DFT results

[PBE] K3CO3F in R-3c, No. 167, +2% biaxial strain in the (10-10) plane: average volume per atom = 17.4 Å³ per atom [experimental value: unstrained K3CO3F (R-3c): volume 16.27 Å³/atom (diffraction)]
[PBE] CdHgS2 in P3m1, -2.4% biaxial strain in the (10-10) plane: average volume per atom = 25.9 Å³ per atom
[LDA] hexagonal Ge2Sb2Te5 in P-3m1, at 3 GPa: average volume per atom = 26.6 Å³ per atom
[PBEsol] Al3AsSb2 in P3m1, No. 156: average volume per atom = 27.0 Å³ per atom
[PBEsol] Pr2MgSnO6 in P4/mmm, at 2.5 GPa: average volume per atom = 12.2 Å³ per atom
[EAM (force field)] Co3Pt2 in C2/m, No. 12: average volume per atom = 12.5 Å³ per atom
[r2SCAN] zinc-blende SnC: average volume per atom = 16.1 Å³ per atom
[r2SCAN+D3(BJ)] Sn5CdO6 in P4mm, No. 99: average volume per atom = 17.1 Å³ per atom
[PBE+D3(BJ)] HgO in P3221, No. 154, -1.5% biaxial strain in the (0001) plane: average volume per atom = 16.6 Å³ per atom [experimental value: unstrained HgO (Imm2): volume 16.13 Å³/atom (diffraction)]
[rVV10] ScB5N6 in P-6m2: average volume per atom = 10.2 Å³ per atom
[PBEsol] MoNb6N7 in R-3m, No. 166: average volume per atom = 10.4 Å³ per atom
[PET-OMat-S (machine-learned potential)] BiSc2InN4 in P4/mmm, No. 123, +1% biaxial strain in the (001) plane: average volume per atom = 13.6 Å³ per atom
[PBE] HfTa2C3 in P-3m1, -1.5% uniaxial strain along [1-100]: average volume per atom = 11.3 Å³ per atom
[LDA] TaSe2 in P63/mmc, No. 194: average volume per atom = 20.8 Å³ per atom [experimental value: volume 21.58 Å³/atom (diffraction)]
[PET-OMAD-S+D3(BJ) (machine-learned potential)] TiSiC2 in R3m, No. 160: average volume per atom = 11.4 Å³ per atom
[r2SCAN] SnGeSe2 in R-3m, No. 166, +2.4% uniaxial strain along [11-20]: average volume per atom = 24.9 Å³ per atom